Formula; Symmetry; System; Functional; Remark; Result; experiment
monoclinic NbCr3C4; C2/m; in the ferromagnetic phase; PBE; -; formation energy per atom -0.05 eV per atom; -
CuPt-ordered InGaAs2; R3m; -; PBEsol; -; bulk modulus B 60 GPa; -
orthorhombic ordered Zr0.25Ti0.75Si0.5Ge0.5; Pmm2; under 16 GPa pressure; LDA; -; mean atomic volume 13.8 Å3/atom; -
monoclinic HfPtS4; P2/m; uniaxial strain ∥ [001]: -1.5%; PBE+D3(BJ); -; lowest ω_opt(Γ) (< 0 if imaginary) -83.91 1/cm; -
orthorhombic ordered Ta1.5Nb0.5O5; Pmm2; -; SevenNet-0 (machine-learned potential); -; mean atomic volume 12.8 Å3/atom; -
rhombohedral ordered Sn0.3Ge0.7; R3m; biaxial ε∥ = +2.25%, (0001) plane; LDA; -; electronic density of states near the Fermi level (within about 0.2 eV) 0.142 states/eV per atom; -
cubic AlSb; F-43m; biaxial ε∥ = -4.5%, (001) plane; LDA; -; effective mass of electrons 0.30 m₀; unstrained AlSb (F-43m): electron mass 0.3 m_e (approximate)
Fe2CoPd; R-3m; -; PET-OMat-S (machine-learned potential); -; "Voigt–Reuss–Hill shear modulus 39.55 GPa; Hill-averaged Young's modulus 110.0 GPa; second-order elastic constant C11 228.4 GPa; second-order elastic constant C12 121.4 GPa; second-order elastic constant C13 125.7 GPa; second-order elastic constant C33 316.0 GPa"; -
A15 Nb3Os; Pm-3n; +2% axial strain along [001] at fixed cross-section; PBE; -; "average nearest-neighbor distance 2.667 Å; shortest Os–neighbor distance in the first coordination shell 2.883 Å; longest center-to-vertex distance in the Os coordination polyhedron 2.930 Å"; -
orthorhombic Hg7SSe6; Imm2; -; MACE-MPA-0 (machine-learned potential); without LO-TO splitting; highest optical phonon frequency at Γ 221 1/cm; -
tetragonal CaPbAl4Se8; P422; -; PBEsol; -; theoretical band gap 2.37 eV; -
rock salt TbN; -; -; r2SCAN; -; "mean Fermi speed 1.480 10⁵ m/s; largest on-site spin moment 5.897 μ_B"; ordered moment 7 μB (rock salt, for Tb)
trigonal Si3Ge2Sn; P3m1; -; B3LYP; -; theoretical band gap 1.41 eV; -
orthorhombic HfTi2VS8; Pmmm; -; r2SCAN; doubtful: the average over energy may be far from the value at the Fermi level itself, and can even change the other way; "electronic density of states near the Fermi level (within about 0.4 eV) 0.285 states/eV per atom; spin polarization near the Fermi level 68.38 %"; -
anatase TiO2; -; under 8 GPa pressure; rigid-ion Morse (force field); -; mean atomic volume 11.0 Å3/atom; TiO2 (I41/amd) at ambient pressure: volume 11.35 Å³/atom (298 K, diffraction)
CdZn5Se6; Amm2; -; SevenNet-0+D3(BJ) (machine-learned potential); -; mean atomic volume 25.5 Å3/atom; -
CuAu-ordered CuInS2; P-4m2; -; r2SCAN; -; theoretical smallest direct gap 0.324 eV; CuInS2 (I-42d): band gap 1.55 eV (bulk)
monoclinic OsIrSe4; P2/m; under 2 GPa pressure; LDA; -; electronic density of states near the Fermi level (within about 0.2 eV) 0.871 states/eV per atom; -
pre-perovskite PbTiO3; -; biaxial ε∥ = +2%, (110) plane; r2SCAN; -; effective mass of electrons 1.04 m₀; -
2H-WSe2; -; -; HSE06@PBE; -; theoretical smallest direct gap 2.015 eV; smallest direct gap 1.62 eV (spectroscopic ellipsometry)
orthorhombic TaMo3S8; Imm2; biaxial ε∥ = +1.5%, (010) plane; GFN1-xTB (tight binding); doubtful: it relaxed to a cell whose proportions differ from the given one's by over 8%; "electronic density of states near the Fermi level (within about 0.4 eV) 0.351 states/eV per atom; energy difference ΔE with respect to the unstrained lattice 4.857 meV atom⁻¹; average in-plane stress (tensile positive) 2.734 GPa"; -
tetragonal Ca2CuNiO6; P4/mmm; -; PBEsol; -; magnetic moment 0.14 μB/atom; -
SrMn4AlO7; Cmc21; -; PBE+U; -; "cell length a 5.993 Å; b 11.84 Å; c-axis length 9.820 Å"; -
trigonal Pb2CaI6; P3m1; biaxial ε∥ = -0.75%, (0001) plane; HSE06@PBE; -; theoretical band gap 3.00 eV; -